Simulation summary

Calculations on Y2PTe (R-3m, no. 166) with DFT (LDA) yield an electronic density of states near the Fermi level (within about 0.2 eV) of 0.353 states/eV per atom and a mean Fermi speed of 6.264 10⁵ m/s.

With N12-SX, we obtain for La2InSi (Fm-3m, no. 225) an electronic density of states near the Fermi level (within about 0.2 eV) of 0.615 states/eV per atom and a mean Fermi speed of 5.390 10⁵ m/s.

Calculations on NbNiGe (P63mc) (on the lattice of ZrNiGe) with DFT-r2SCAN yield an electronic density of states near the Fermi level (within about 0.2 eV) of 0.593 states/eV per atom, an orientationally averaged unscreened plasma frequency of 2.568 eV, a ħω_p,ab of 1.423 eV, a c-axis Drude plasma frequency of 3.966 eV, a ρ × λ (directional average) of 22.67 10⁻¹⁶ Ω m² and a basal-plane resistivity scaling figure of merit (ρ_0λ) of 71.08 10⁻¹⁶ Ω m².

Calculations on fcc Ag ([110] axis strained uniaxially by +2%) with TASK yield an electronic density of states near the Fermi level (within about 0.2 eV) of 0.242 states/eV per atom, a mean Fermi speed of 15.71 10⁵ m/s, an orientationally averaged unscreened plasma frequency of 9.648 eV and a ρ × λ (directional average) of 8.506 10⁻¹⁶ Ω m². As measured, unstrained Ag (Fm-3m) has a plasma energy of 9.2 eV (Drude plasma energy).

Calculations on La5C (R-3m, no. 166) with DFT-PBEsol yield an electronic density of states near the Fermi level (within about 0.2 eV) of 1.111 states/eV per atom, a shear modulus (VRH average) of 14.45 GPa, a polycrystalline Young's modulus (Hill) of 37.56 GPa, an elastic stiffness c11 of 71.24 GPa, an elastic stiffness c12 of 23.34 GPa and an elastic stiffness c13 of 10.96 GPa.

Calculations on Fe2NiGa (F-43m, no. 216) with r2SCAN-L yield an electronic density of states near the Fermi level (within about 0.2 eV) of 0.468 states/eV per atom, a mean Fermi speed of 4.293 10⁵ m/s, a near-E_F spin polarization of -7.54 % and a highest spin moment of any atom of 2.679 μ_B.

Calculations on YMn2Si2 (I4/mmm, no. 139) (fixed ScMn2Si2 cell) with PBEsol+SOC yield an electronic density of states near the Fermi level (within about 0.2 eV) of 0.512 states/eV per atom, a highest spin moment of any atom of 1.683 μ_B and a magnitude of the largest atomic orbital magnetic moment of 0.026 μ_B. When unstrained YMn2Si2 (I4/mmm) is measured, the ordered moment is 2.4 μB (for Mn, 80 K, neutron powder diffraction).

Calculations on Hf2NbAg (P4/mmm, no. 123) with HISS (remark: doubtful: it relaxed to a cell whose proportions differ from the given one's by over 8%) yield an electronic density of states near the Fermi level (within about 0.2 eV) of 0.586 states/eV per atom and a mean Fermi speed of 4.830 10⁵ m/s.

With DFT-PBEsol, we obtain for RhCu2Al3 (Cmmm, no. 65) an electronic density of states near the Fermi level (within about 0.2 eV) of 0.214 states/eV per atom, a shear modulus (VRH average) of 72.38 GPa, a polycrystalline Young's modulus (Hill) of 188.4 GPa, a ρ × λ (directional average) of 14.72 10⁻¹⁶ Ω m², a Poisson's ratio ν_H in the Hill approximation of 0.301 and a polycrystalline longitudinal sound velocity of 6.197 km/s.

Calculations on Ti6N (P-31m) (+1.5% biaxial strain in the (0001) plane) with DFT-HSE06 yield an electronic density of states near the Fermi level (within about 0.2 eV) of 0.444 states/eV per atom, an E_strained − E_unstrained of 6.768 meV/atom and a ⟨σ_∥⟩ (tension positive) of 4.651 GPa.

Calculations on ZnGe (C2/m, no. 12) with optB86b-vdW yield an electronic density of states near the Fermi level (within about 0.2 eV) of 0.209 states/eV per atom and a mean Fermi speed of 9.608 10⁵ m/s.

Calculations on Ti4AlC2S (P-6m2) with WC yield an electronic density of states near the Fermi level (within about 0.2 eV) of 0.291 states/eV per atom.

With optB88-vdW, we obtain for Ag2AsS3 (Imm2) (-4.5% biaxial strain in the (100) plane, other dimensions held) (remark: doubtful: the average over energy may be far from the value at the Fermi level itself, and can even change the other way) an electronic density of states near the Fermi level (within about 0.2 eV) of 0.652 states/eV per atom.

With r2SCAN+rVV10, we obtain for Pt3Au2Cu (P-3m1, no. 164) an electronic density of states near the Fermi level (within about 0.2 eV) of 0.493 states/eV per atom.

With TASK, we obtain for Zr3Pb (P63/mmc) (on the lattice of Zr3Ga) an electronic density of states near the Fermi level (within about 0.2 eV) of 0.682 states/eV per atom.

Calculations on Cr2MoVN4 (P3m1, no. 156) ((0001) in-plane biaxial strain of +1.6%) with TM yield an electronic density of states near the Fermi level (within about 0.2 eV) of 0.552 states/eV per atom, an E_strained − E_unstrained of 9.157 meV/atom and a ⟨σ_∥⟩ (tension positive) of 10.52 GPa.

With BLYP, we obtain for CuO (P4_2/mmc, no. 131) (fixed AgO cell) an electronic density of states near the Fermi level (within about 0.2 eV) of 0.682 states/eV per atom and a mean Fermi speed of 2.552 10⁵ m/s.

Calculations on LiMoOsAl (F-43m, no. 216) ((001) in-plane biaxial strain of -1.2%) with DFT-PBEsol yield an electronic density of states near the Fermi level (within about 0.2 eV) of 0.129 states/eV per atom, an E_strained − E_unstrained of 3.266 meV/atom and a ⟨σ_∥⟩ (tension positive) of -3.170 GPa.

With DFT-r2SCAN, we obtain for ScIn3 (Fm-3m) an electronic density of states near the Fermi level (within about 0.2 eV) of 0.759 states/eV per atom and a mean Fermi speed of 6.494 10⁵ m/s.

With DFT-HSE06, we obtain for IrPt (R-3m, no. 166) an electronic density of states near the Fermi level (within about 0.2 eV) of 0.956 states/eV per atom and a mean Fermi speed of 6.336 10⁵ m/s.

With DFT (LDA), we obtain for SrNiAuCd (R3m, no. 160) (under biaxial strain of +4.5% in the (11-20) plane, other dimensions fixed) an electronic density of states near the Fermi level (within about 0.2 eV) of 0.512 states/eV per atom, a mean Fermi speed of 5.211 10⁵ m/s, an E_strained − E_unstrained of 33.12 meV/atom and a ⟨σ_∥⟩ (tension positive) of 4.921 GPa.

Calculations on BaRh2GeAs (I4mm, no. 107) with vdW-DF2 yield an electronic density of states near the Fermi level (within about 0.2 eV) of 0.579 states/eV per atom.

With DFT (LDA), we obtain for Mg2CoAg (P4/mmm, no. 123) (fixed Mg2PtAg cell) an electronic density of states near the Fermi level (within about 0.2 eV) of 0.796 states/eV per atom, a near-E_F spin polarization of -26.20 % and a highest spin moment of any atom of 0.165 μ_B.

With vdW-DF3-opt1, we obtain for tetragonal MoB (sheared by +0.75% between the [110] and [001] axes) an electronic density of states near the Fermi level (within about 0.2 eV) of 0.338 states/eV per atom, an E_strained − E_unstrained of 0.391 meV/atom and a shear stress τ of 1.631 GPa.

Calculations on RuPb2 (I4/mcm) (at 6 GPa) with rev-vdW-DF2 yield an electronic density of states near the Fermi level (within about 0.2 eV) of 0.858 states/eV per atom.

With DFT-r2SCAN, we obtain for GeSi6C (R3m, no. 160) (pressure: 10 GPa) an electronic density of states near the Fermi level (within about 0.2 eV) of 0.036 states/eV per atom.

Calculations on WPtCd (P4/nmm, no. 129) ((001) in-plane biaxial strain of +3%) with DFT-r2SCAN yield an electronic density of states near the Fermi level (within about 0.2 eV) of 0.544 states/eV per atom, an E_strained − E_unstrained of 32.07 meV/atom and a ⟨σ_∥⟩ (tension positive) of 8.689 GPa.

With DFT-HSE06, we obtain for Ga4P3As (R-3m, no. 166) an electronic density of states near the Fermi level (within about 0.2 eV) of 0.343 states/eV per atom.

With r2SCAN+rVV10, we obtain for LaPt2Ag3 (P6/mmm, no. 191) an electronic density of states near the Fermi level (within about 0.2 eV) of 0.251 states/eV per atom.

Calculations on AgCuGa (Cc, no. 9) with LDA (VWN) yield an electronic density of states near the Fermi level (within about 0.2 eV) of 0.285 states/eV per atom.

With r2SCAN+rVV10+SOC, we obtain for Au3Cu (Pmm2) an electronic density of states near the Fermi level (within about 0.2 eV) of 0.314 states/eV per atom and a mean Fermi speed of 10.53 10⁵ m/s.

With revTPSS, we obtain for MgYScPt2 (I-4m2) (+1.5% biaxial strain in the (001) plane, other dimensions held) an electronic density of states near the Fermi level (within about 0.2 eV) of 0.730 states/eV per atom.